Computed values

Q: What does PET-MAD-S 1.6 (machine-learned potential) give for Lu in P63/mmc?
A: The c44 is 20.13 GPa, the νH is 0.294, the polycrystalline P-wave velocity is 2.584 km s⁻¹, the isotropic aggregate VS is 1.395 km s⁻¹ and the Debye temperature (elastic) is 152.5 K.
Experiment gives it a C44 of 26.8 GPa (295 K, measured values compiled by Hearmon), a Poisson's ratio of 0.261 (298 K), a longitudinal speed of sound of 2.765 km/s (293 K), a transverse speed of sound of 1.574 km/s (293 K) and a Debye temperature of 166 K (approximate value).

Task: estimate the PBEsol result for 2H-copper gallium oxide.
Answer: cell volume per atom 10.9 A^3/atom
Measurements on CuGaO2 (R-3m) find a volume of 11.32 Å³/atom (diffraction).

Q: What does r²SCAN give for AlAs2Sc in P-4m2, #115?
A: The lowest optical-branch frequency at the BZ center (negative for an imaginary mode) is 78.81 cm^-1.

Task: estimate the PBE0@PBE result for STe2Zn3 in I-4m2, #119.
Answer: theoretical band gap 2.73 eV

Q: What does PBEsol give for RbO3Br in R3m (remark: without LO-TO splitting)?
A: The highest optical phonon frequency at Γ is 772 cm^-1.

Task: estimate the PBEsol result for TaAs2 in C2/m.
Answer: unit-cell edge length a 9.345 Å, unit cell dimension b 3.372 Å, c 7.754 Å, calculated density 10.35 g/cm³, ⟨dNN⟩ 2.595 Å and β angle of the conventional unit cell 119.7 deg
When it is measured, a = 9.338, b = 3.385, c = 7.757 Å (monoclinic NbAs2-type, single crystal, 300 K, single-crystal X-ray diffraction, on the paper's own axes) and the density is 10.34 g/cm³ (NbAs2 type, X-ray density, X-ray diffraction).

Task: estimate the PET-OMat-S+D3(BJ) (machine-learned potential) result for LiZnPS4 in I-4.
Answer: ΔHf -0.76 eV/atom

Task: estimate the GW (G₀W₀@PBE) result for cubic perovskite RbZnF3 in Pm-3m.
Answer: theoretical band gap 7.41 eV